First-principles data

At the HISS level, La2PtAu (P4/mmm) shows a mean atomic volume of 26 Å3/atom. According to r2SCAN, InGa4N2As3 (R3m) has a mean atomic volume of 19 Å3/atom. According to rev-vdW-DF2, HfPt2Te6 (R-3) has a mean atomic volume of 29 Å3/atom. According to r2SCAN, CdCu$_2$O$_3$ (Pmmn, no. 59) has a mean atomic volume of 12 Å3/atom. At the PET-OMat-S (machine-learned potential) level, B$_3$N$_2$P (I$\bar{4}$m2, no. 119) (at 10 GPa) shows a mean atomic volume of 7 Å3/atom. At the r2SCAN level, Cs$_2$AuI (P4/mmm, no. 123) shows a mean atomic volume of 44 Å3/atom. At the PET-OMAD-S (machine-learned potential) level, Ge3Se4O2 (P1) (+1.2% biaxial strain in the (010) plane) shows a mean atomic volume of 23 Å3/atom. At the r2SCAN level, Mg$_2$Y$_3$Al (P$\bar{3}$m1, no. 164) shows a mean atomic volume of 26 Å3/atom. At the SevenNet-l3i5 (machine-learned potential) level, CaSnSe$_2$ (P4/mmm, no. 123) shows a mean atomic volume of 27 Å3/atom. At the r2SCAN level, Cu$_2$InAlSe$_4$ (I$\bar{4}$2m, no. 121) shows a mean atomic volume of 23 Å3/atom. According to PET-MAD-S 1.6 (machine-learned potential), PbCdSn$_2$Te$_3$Se (Pmmm, no. 47) has a mean atomic volume of 31 Å3/atom. At the rVV10 level, 3R-MoSe$_2$ shows a mean atomic volume of 21 Å3/atom. At the PBEsol level, CaTi$_2$Ir$_3$ (P4/mmm, no. 123) shows a mean atomic volume of 16 Å3/atom. According to HSE06, FrLuSe$_2$ (R$\bar{3}$m, no. 166) has a mean atomic volume of 32 Å3/atom. According to LDA, In$_2$Ga$_3$P$_2$As$_3$ (R3m, no. 160) has a mean atomic volume of 23 Å3/atom. At the r2SCAN level, SrLuCuSe2S (Cmc21) shows a mean atomic volume of 23 Å3/atom. At the r2SCAN level, FrRuCl$_6$ (R$\bar{3}$, no. 148) (remark: not the ground state) shows a mean atomic volume of 30 Å3/atom. At the MS-PBEl level, Fr2KSbH2F4 (I4/mmm) shows a mean atomic volume of 23 Å3/atom. At the AM05 level, RbB$_3$S$_5$ (P1, no. 1) shows a mean atomic volume of 22 Å3/atom. At the PBEsol level, NiAsTe (Pmn2$_1$, no. 31) shows a mean atomic volume of 19 Å3/atom. According to OFR2, HfNbCN (Pmma, no. 51) has a mean atomic volume of 11 Å3/atom. At the r2SCAN level, CaAg2Ge2 (I4/mmm) shows a mean atomic volume of 20 Å3/atom. Experiment gives it a volume of 20.49 Å³/atom (diffraction). According to BLYP, AgHfPO5 (C2/c) has a mean atomic volume of 14 Å3/atom. According to PBEsol, Ca$_2$HfZrSb$_4$ (P2/m, no. 10) has a mean atomic volume of 27 Å3/atom.